* YTaO4 (space group P-4m2): HSE06@PBE calculated energy band gap 4.39 eV; vs expt.: YTaO4 (phase not stated): optical gap = 5.2 eV (luminescence excitation spectrum)
* ordered Hf1.5Zr0.5N (space group Amm2), pressurized to 20 GPa: AM05 calculated energy band gap 0.00 eV
* GeSi7 (space group P-43m): HSE06@PBE calculated energy band gap 0.95 eV
* C (space group Fd-3m): MS2 calculated energy band gap 4.80 eV; vs expt.: band gap = 5.4 eV (diamond, 300 K)
* rhombohedral CrI3: HSE calculated energy band gap 1.70 eV; vs expt.: CrI3 (R-3): optical gap = 1.5 eV (film, 1 layer, differential reflectance)
* ordered AlP0.5As0.5 (space group P3m1), uniaxially strained by -2% along [0001]: HSE06@PBE calculated energy band gap 2.33 eV
* ordered In0.5Al0.5N (space group Cm), uniaxial [010] strain of -2.25%, laterally clamped: GLLB-SC calculated energy band gap 2.47 eV; vs expt.: In0.5Al0.5N (alloy, wurtzite, P63mc): optical gap = 2.56 eV (film, sputtered on sapphire, degenerate n-type 10^20-10^21 cm-3, Burstein-Moss shifted)
* LiBiGe2O6 (space group P4/mmm): LDA calculated energy band gap 0.41 eV
* hexagonal LaCl3: PBE0@PBE calculated energy band gap 7.35 eV; vs expt.: optical gap = 6.53 eV (10 K, luminescence excitation spectrum)
* ZnGa2Se4 (space group Aem2): optB86b-vdW calculated energy band gap 1.22 eV; vs expt.: ZnGa2Se4 (phase not stated): band gap = 2.2 eV (298 K, approximate value)
* ZrCo6Ge4Si2 (space group P-6m2): LDA (VWN) calculated energy band gap 0.00 eV
* Nb2O5 (space group Pbam), +1.5% biaxial strain in the (001) plane: HSE calculated energy band gap 3.75 eV; vs expt.: Nb2O5 (phase not stated): band gap = 3.4 eV (n-type)